| Crystal | Space group | System | experiment | Method | Remark | Result |
|---|---|---|---|---|---|---|
| In3PAs2 | C2221 | - | - | MACE-MPA-0 (machine-learned potential) | - | volume per atom 28.5 Å³ per atom |
| BaCd2S3 | Cmmm | at 2 GPa | - | PBE+D3(BJ) | - | DOS near E_F (about ±0.2 eV) 0.102 states/eV per atom |
| Se | Pm-3m | - | Se (grey, P3121): density 4.82 g/cm³ (293 K) | DFT (r2SCAN) | - | density 5.899 g/cm^3; average nearest-neighbor distance ⟨d_NN⟩ 2.812 Å; unit-cell parameter a 2.812 Å; average of the 6 shortest interatomic distances from the Se site 2.812 Å |
| antiperovskite Ca3SnO | Pm-3m | +2.25% uniaxial strain along [001] | - | DFT (PBE) | - | lowest Γ-point phonon frequency excluding acoustic modes (imaginary reported as negative) 97.65 cm-1 |
| Fe5Co4Pd | P4/mmm | +1% biaxial strain in the (001) plane | - | DFT (PBE) | - | out-of-plane strain normal to (001) -1.373 % |
| rutile NiF2 | P42/mnm | - | - | HSE03 | - | net magnetization 0.00 μB per atom |
| MnFe2 | P-3m1 | +1.5% biaxial strain in the (10-10) plane, other dimensions held | - | DFT (PBEsol) | - | net magnetization 1.76 μB per atom |
| Tl3SbTe3 | R3m | +4.5% shear strain between [1-100] and [0001] | - | PW91 | - | m_h* (harmonic average over directions) 0.417 m_e |
| Ti3MoSi3Ge | Pmm2 | +2.4% biaxial strain in the (001) plane | - | DFT (PBEsol) | - | unit-cell parameter a 3.583 Å; length of lattice vector b 4.528 Å; c-axis length 7.340 Å; density 5.528 g/cm^3; average nearest-neighbor distance ⟨d_NN⟩ 2.551 Å; shortest Ge–X distance (X in the first shell) 2.595 Å |
| ordered Cd0.25Hg0.25Zn0.5S | P3m1 | - | - | PET-OMat-S (machine-learned potential) | - | lowest Γ-point phonon frequency excluding acoustic modes (imaginary reported as negative) 28.96 cm-1 |
| CuPt-ordered In0.5Al0.5P | R3m | - | In0.5Al0.5P (zincblende random alloy, F-43m): smallest direct gap 2.6 eV (film, low-temperature optical absorption) | PBE0@PBE | - | calculated minimum direct band gap 2.794 eV |
| ordered Ge0.125Si0.875 | P-4m2 | - | - | DFT (r2SCAN) | doubtful | CBM effective mass 0.29 m_e |
| Pt2NiGe2 | Amm2 | at 2.5 GPa | - | DFT (PBE) | - | longest center-to-vertex distance in the Ge coordination polyhedron 2.725 Å; volumetric change -1.615 % |
| SnTaSeTe3 | P3m1 | - | - | rev-vdW-DF2 | - | DOS near E_F (about ±0.2 eV) 0.823 states/eV per atom |
| NaVPO5 | C2/c | spins alternating (001) planes | - | r²SCAN+rVV10 | - | largest local spin magnetic moment μ_spin 0.980 μB |
| Al2SiO5 | C2/c | - | Al2SiO5 (sillimanite, Pnma): formation enthalpy -2585.8 kJ/mol (298.15 K) | DFT-LDA | doubtful: it includes the strain energy of another functional's geometry | E_f -3.30 eV atom⁻¹ |